Simulation summary

Calculations on SiGa in F-43m with RPBE yield a cell volume per atom of 23.8 Å³ per atom.
With GGA-PBEsol, we obtain for NbTiN2 in P4/mmm (ε_biax = -0.75% in the (001) plane) a cell volume per atom of 10.0 Å³ per atom.
Calculations on IrMoO5 in Amm2 with GGA-PBEsol yield a cell volume per atom of 12.9 Å³ per atom.
With LDA, we obtain for orthorhombic tridymite (SiO2) in C222_1 (uniaxial [100] strain of +1.2%) a cell volume per atom of 13.4 Å³ per atom. Experiment gives unstrained SiO2 (C2221) a volume of 15.08 Å³/atom (diffraction).
With GGA-PBEsol, we obtain for BiCu3 in Fm-3m a cell volume per atom of 15.6 Å³ per atom.
With SevenNet-0 (machine-learned potential), we obtain for MgInAlO4 in R3m (+1% uniaxial strain along [1-100]) a cell volume per atom of 11.6 Å³ per atom.
Calculations on AgLiCl2 in R-3m with PET-MAD-S 1.6 (machine-learned potential) yield a cell volume per atom of 19.3 Å³ per atom.
Calculations on InF3 in R-3c (external pressure of 15 GPa) with PET-MAD-S 1.6 (machine-learned potential) yield a cell volume per atom of 11.6 Å³ per atom. Measurements on InF3 (R-3c) at ambient pressure find a volume of 15.19 Å³/atom (diffraction).